Computed values

According to DFT (r2SCAN), HgBr2 [I4/mmm] has an average volume per atom of 43.5 Å3/atom. In the lab, HgBr2 (Cmc21) shows a volume of 32.73 Å³/atom (diffraction).
At the r²SCAN+rVV10 level, CsK2P [P63mc] shows an average volume per atom of 37.6 Å3/atom.
At the r²SCAN+rVV10 level, the (001) surface plane of Sr4Ge3N2 [P21/m] shows an electron work function of 3.15 eV.
According to DFT (r2SCAN), Pr23Ru7Tl4 [P63mc] (remark: 4f moments left out) has a magnetic moment per atom of 0.02 μB/atom.
At the DFT (r2SCAN) level, the (120) surface plane of SiP [P42/m] shows a surface energy σ of 0.57 J/m².
According to r²SCAN+U, Mg6VO7 [R-3] has an average volume per atom of 9.4 Å3/atom.
At the DFT (r2SCAN) level, Y7ZrW4N16 [Pm] shows an average volume per atom of 15.1 Å3/atom.
According to r²SCANh, SrHg3Ti4O12 [R3] has an average volume per atom of 11.4 Å3/atom.
At the DFT (r2SCAN) level, WOBr4 [I4] shows an average volume per atom of 28.2 Å3/atom.
According to DFT (r2SCAN), Ni3As [I-4] has a density of 8.91 g cm⁻³, a formation energy with respect to competing phases of 31 meV/atom, an E_coh of 4.37 eV/atom and a N(E_F) of 0.51 per eV per atom.
According to HSE06+D3, Sn2O3 [R-3] has a computed E_g of 3.08 eV.
At the DFT (r2SCAN) level, SrAuIn4 [Cmcm] shows a magnetic moment per atom of 0.00 μB/atom.
At the r²SCAN+rVV10 level, the (10-11) surface plane of ZnIn3As3Te [R3m] (remark: may be polar) shows a surface energy σ of 0.85 J/m².
At the r²SCAN+rVV10, from the Fermi surface level, Ge2Se3 [R-3m] shows a directionally averaged Drude plasma energy of 3.77 eV.
At the DFT (r2SCAN) level, the (201) surface plane of CaBe2Ge2 [P4/nmm] shows an electron work function of 3.48 eV.
According to r²SCAN+rVV10, IrSbS [Pca21] has a magnetic moment per atom of 0.00 μB/atom.
According to DFT (r2SCAN), Li2NiIn2O5 [C2/c] has a bulk modulus of 133 GPa.
At the r²SCAN+rVV10 level, Cs2CdGeTe4 [Fddd] (temperature: 300) shows a c-axis κ_lat at room temperature from first-principles Boltzmann transport (r²SCAN) of 0.29 W/m·K.
At the DFT (r2SCAN) level, YMnGa [P-62m] (remark: the magnetic order is undecided) shows a maximum local moment m_max of 4.02 μ_B, a spontaneous magnetization of 0.00 T, an absolute DOS spin polarization at E_F of 0.00 % and an energy of the lowest non-ferromagnetic order relative to the ferromagnetic state of -181 meV per magnetic atom.
At the r²SCANh level, InGaAl8Bi2Sb8 [P3m1] shows a computed smallest direct band-gap energy E_g,dir of 0.56 eV, a density of 4.91 g cm⁻³ and a formation energy with respect to competing phases of 19 meV/atom.
According to Boltzmann equation in PET-MAD, on a structure that the potential relaxed and DFT didn't, Ag2RhIrO4 [P-31m] (temperature: 300, grain: 50) has a relative coherence contribution to the lattice thermal conductivity at room temperature (BTE, machine-learned potential) of 1.85 %, a relative weight of the four-phonon channel in the scattering of phonons that carry heat, from MLIP-based Boltzmann transport at room temperature of 12.2 %, a phonon MFP at 50% of cumulative κ_L at room temperature from the Boltzmann transport equation with an MLIP of 81.6 nm, a MLIP lattice thermal conductivity in the a direction at room temperature from the phonon BTE of 30.51 W/m·K, a lattice thermal conductivity along the b axis at room temperature from the Boltzmann transport equation with a machine-learning potential of 30.51 W/m·K and a MLIP-based BTE lattice thermal conductivity along c at room temperature of 18.34 W/m·K.
At the r²SCAN, from the optical spectrum level, Li5Sn2 [R-3m] shows a Drude plasma frequency of 4.23 eV.
At the DFT (r2SCAN) level, CuCd2Se2I [P3m1] shows a magnetic moment per atom of 0.00 μB/atom.
At the DFT (r2SCAN) level, ZnAu2O4 [I41/amd] shows an E_f of -0.52 eV/atom.